Benchmark for Dy2Mn3Cu9P7 (P-6)

### Volume
| source | value | notes |
|---|---|---|
| expt. | 14.34 Å³/atom | 173 K, diffraction |
| r²SCAN | 14.1 Å³/atom | calculated |